DFT results

Crystal & Space group & System & Method & Remark & top zone-centre optical mode [cm⁻¹] & measured \\
\hline
Ga2B2As3Sb & R3m & on the lattice of Ga2B2P3Sb & r2SCAN & without LO-TO splitting & 714 & - \\
Br2ICl & #12 & biaxially strained by +3% in the (001) plane & r²SCAN+D3(BJ) & doubtful: it relaxed to a cell whose proportions differ from the given one's by over 8%; without LO-TO splitting & 262 & - \\
BaAs2 & P21/m & - & MACE-MPA-0 (machine-learned potential) & doubtful: it relaxed to a cell whose proportions differ from the given one's by over 8%; without LO-TO splitting & 191 & - \\
RhCo5 & #123 & - & HSE06 & without LO-TO splitting & 299 & - \\
chromium monogermanide & #198 & biaxially strained by +1.5% in the (001) plane & MACE-MPA-0 (machine-learned potential) & without LO-TO splitting & 245 & - \\
D03 Mg3Y & #225 & - & PBEsol & without LO-TO splitting & 246 & - \\
yttrium(III) selenide & #167 & - & HSE06 & without LO-TO splitting & 202 & - \\
HfIn3N4 & #221 & biaxially strained by +1.6% in the (110) plane & HSE06 & without LO-TO splitting & 498 & - \\
Cs2SrPb2Se4 & C2/m & - & PBEsol & without LO-TO splitting & 176 & - \\
TiSi4TaC6 & #156 & - & PET-OMAD-S (machine-learned potential) & without LO-TO splitting & 844 & - \\
ordered Li3AuI0.5Br1.5 & #5 & - & PET-MAD-S 1.6+D3(BJ) (machine-learned potential) & without LO-TO splitting & 349 & - \\
ordered In0.8Ga0.2P0.8As0.2 & #119 & under an applied pressure of 1 GPa & r2SCAN & without LO-TO splitting & 346 & - \\
Al2S2Se & #71 & - & PBEsol & without LO-TO splitting & 391 & - \\
ordered YHf0.75Zr0.25Sb & #12 & - & PET-OMat-S (machine-learned potential) & without LO-TO splitting & 196 & - \\
Y6InAgZn4 & #139 & - & MACE-MPA-0 (machine-learned potential) & without LO-TO splitting & 144 & - \\
LaYSn2 & #38 & - & SevenNet-l3i5 (machine-learned potential) & without LO-TO splitting & 147 & - \\
cadmium cyanamide & #119 & - & PBEsol & without LO-TO splitting & 2085 & - \\
ordered Ge0.75Sn0.25Te & #166 & - & r2SCAN & without LO-TO splitting & 155 & - \\
CuPN2 & I-42d & -1.6% biaxial strain in the (110) plane & PBEsol & without LO-TO splitting & 1000 & - \\
SiGe13 & #119 & - & PBEsol & without LO-TO splitting & 387 & - \\
silver(III) oxide & #43 & - & PET-OMAD-S (machine-learned potential) & without LO-TO splitting & 566 & - \\
copper(I) dicyanamide & #63 & biaxially strained by -1% in the (010) plane & HSE06+D3 & without LO-TO splitting & 2493 & unstrained CuC2N3 (Cmcm): highest zone-centre phonon 2294 cm⁻¹ (powder, Raman and infrared spectroscopy) \\
PbSnSSe & #8 & - & r2SCAN & without LO-TO splitting & 258 & - \\
antiperovskite La3InO & Pm-3m & +0.75% uniaxial strain along [110] & SevenNet-l3i5 (machine-learned potential) & without LO-TO splitting & 263 & - \\